Simulation summary

crystal	symmetry	case	method	cell volume per atom [Å³/atom]	measured
B1 calcium telluride	-	-1% strain applied along the [001] axis	DFT-r2SCAN	32.4	unstrained CaTe (Fm-3m): volume = 31.93 Å³/atom (diffraction)
cubic Hf₃NbN₄	Pm-3m	-	DFT-PBEsol	11.2	-
monoclinic VNb₂TaO₈	P2/m	-	SevenNet-l3i5 (machine-learned potential)	12.2	-
tetragonal AgInSi	I4mm	-	DFT-PBEsol	18.7	-